Simulation summary

| crystal | symmetry | case | method | remark | result | measured |
|---|---|---|---|---|---|---|
| AlZn7Ba2 | P-4m2, #115 | - | PBEsol | - | density of electronic states g(E) within roughly 0.4 eV on either side of the Fermi level 0.627 states/eV per atom | - |
| Nb9Te4Se2 | C2/m, #12 | - | rev-vdW-DF2 | doubtful: the average over energy may be far from the value at the Fermi level itself, and can even change the other way | density of electronic states g(E) within roughly 0.4 eV on either side of the Fermi level 0.558 states/eV per atom | - |
| fluorite-type CoSi2 | - | Ga_Co center, 1 out of 8 | HSE06 | - | density of electronic states g(E) within roughly 0.4 eV on either side of the Fermi level 0.174 states/eV per atom | - |
| AlMoNbC | P6_3mc, #186 | - | MS-B86bl | - | density of electronic states g(E) within roughly 0.4 eV on either side of the Fermi level 0.445 states/eV per atom | - |
| Co3Si | P6_3/mmc, #194 | Re_Co center, 1 out of 18 | r²SCAN | - | density of electronic states g(E) within roughly 0.4 eV on either side of the Fermi level 1.052 states/eV per atom | - |
| C38-type AlMnGe | - | Li_Al center, 1 out of 8 | rVV10 | - | density of electronic states g(E) within roughly 0.4 eV on either side of the Fermi level 0.377 states/eV per atom; spin polarisation near the Fermi level -6.12 %; total magnetic moment per cell 15.39 Bohr magnetons; largest single-site spin moment (m_max) 1.995 Bohr magnetons | - |
| Y2AsTe | C2/m | - | PBEsol | - | density of electronic states g(E) within roughly 0.4 eV on either side of the Fermi level 0.365 states/eV per atom | - |
| Cu2CoZr | I4/mmm, #139 | B_i⁰ center, supercell of 36 atoms | BEEF-vdW | - | density of electronic states g(E) within roughly 0.4 eV on either side of the Fermi level 0.440 states/eV per atom | - |
| In6Al7 | R-3m | neutral Al vacancy (6-fold site), 26-atom cell | PBEsol | - | density of electronic states g(E) within roughly 0.4 eV on either side of the Fermi level 0.425 states/eV per atom | - |
| MgYPd5P2 | P4/mmm | - | PBEsol | - | density of electronic states g(E) within roughly 0.4 eV on either side of the Fermi level 0.274 states/eV per atom | - |
| Cu4Ni3Co | P-4m2, #115 | - | PBEsol | - | density of electronic states g(E) within roughly 0.4 eV on either side of the Fermi level 1.063 states/eV per atom; spin polarisation near the Fermi level -53.40 %; largest single-site spin moment (m_max) 1.594 Bohr magnetons | - |
| SnAg5Mg6 | C2/m, #12 | - | AM05 | - | density of electronic states g(E) within roughly 0.4 eV on either side of the Fermi level 0.289 states/eV per atom | - |
| Zn7PtSr2 | P-4m2, #115 | - | optB88-vdW | - | density of electronic states g(E) within roughly 0.4 eV on either side of the Fermi level 0.473 states/eV per atom | - |
| Al6MoTi | P4/mmm, #123 | - | HSE12s | - | density of electronic states g(E) within roughly 0.4 eV on either side of the Fermi level 0.168 states/eV per atom | - |
| Cr | Pm-3n | Li substituting for Cr (14-fold site), 1 in 32 | r²SCAN | - | density of electronic states g(E) within roughly 0.4 eV on either side of the Fermi level 0.733 states/eV per atom | - |
| Au2NiFe | P4mm, #99 | Pd_Ni center, 1 out of 8 | PBEsol | - | density of electronic states g(E) within roughly 0.4 eV on either side of the Fermi level 0.755 states/eV per atom; spin polarisation near the Fermi level -55.92 %; total magnetic moment per cell 26.51 Bohr magnetons; largest single-site spin moment (m_max) 2.822 Bohr magnetons | - |
| IrNi3La2Ge4 | P4mm, #99 | Ge_Ni⁰ center (5-fold site), supercell of 30 atoms | r²SCAN+rVV10 | - | density of electronic states g(E) within roughly 0.4 eV on either side of the Fermi level 0.595 states/eV per atom | - |
| ZnPtIrMg | F-43m, #216 | N_i⁰ center, supercell of 32 atoms | HSEsol | - | density of electronic states g(E) within roughly 0.4 eV on either side of the Fermi level 0.271 states/eV per atom | - |
| Ga9Zn3Sr | P-1, #2 | - | r²SCAN | - | density of electronic states g(E) within roughly 0.4 eV on either side of the Fermi level 0.318 states/eV per atom | - |
| Ir3W | Pm-3m, #221 | V_Ir⁰ center, supercell of 32 atoms | LDA | - | density of electronic states g(E) within roughly 0.4 eV on either side of the Fermi level 0.721 states/eV per atom | - |
| ZnIr2Mg3Si2 | P3m1, #156 | - | optB88-vdW | - | density of electronic states g(E) within roughly 0.4 eV on either side of the Fermi level 0.258 states/eV per atom | - |
| Pd2Si | P-62m | Re substituting for Si (site 2 of 2), 11.1% Re | HSE06 | - | density of electronic states g(E) within roughly 0.4 eV on either side of the Fermi level 0.227 states/eV per atom | - |
| CuSO4 | P-42c, #112 | - | vdW-DF | - | density of electronic states g(E) within roughly 0.4 eV on either side of the Fermi level 0.497 states/eV per atom; spin polarisation near the Fermi level -45.94 %; largest single-site spin moment (m_max) 0.552 Bohr magnetons | CuSO4 (Pnma): ordered moment = 1 μB (for Cu, roughly, by neutron diffraction) |
| CuAg2 | P3m1, #156 | Li_Ag center (site 6 of 6), 1 out of 24 | vdW-DF2 | - | density of electronic states g(E) within roughly 0.4 eV on either side of the Fermi level 0.263 states/eV per atom | - |
| RuMoWV | F-43m, #216 | v_Mo⁰ center, supercell of 32 atoms | r²SCAN | - | density of electronic states g(E) within roughly 0.4 eV on either side of the Fermi level 0.973 states/eV per atom | - |
| Bi2IrSc4 | C2/c, #15 | Pt_Ir center, 1 out of 4 | PBEsol | - | density of electronic states g(E) within roughly 0.4 eV on either side of the Fermi level 0.682 states/eV per atom | - |
| PdTlF3 | Pm-3m, #221 | V_F⁰ center, supercell of 40 atoms | mTASK | - | density of electronic states g(E) within roughly 0.4 eV on either side of the Fermi level 0.268 states/eV per atom | - |
| La5BaS8 | I-4, #82 | - | PBEsol | - | density of electronic states g(E) within roughly 0.4 eV on either side of the Fermi level 0.586 states/eV per atom | - |
| PdIn | Pm-3m | - | HSE06 | - | density of electronic states g(E) within roughly 0.4 eV on either side of the Fermi level 0.266 states/eV per atom | - |
| PdAl5 | I4/mcm | In substituting for Pd, 1 in 8 | mBEEF | - | density of electronic states g(E) within roughly 0.4 eV on either side of the Fermi level 0.252 states/eV per atom | - |
| PdCu2SiTe4 | I-42m, #121 | V_Si⁰ center, supercell of 32 atoms | PBEsol | - | density of electronic states g(E) within roughly 0.4 eV on either side of the Fermi level 0.619 states/eV per atom | - |
| ZnRuHf2 | P4/mmm, #123 | V_Ru⁰ center, supercell of 32 atoms | PBEsol | - | density of electronic states g(E) within roughly 0.4 eV on either side of the Fermi level 0.492 states/eV per atom | - |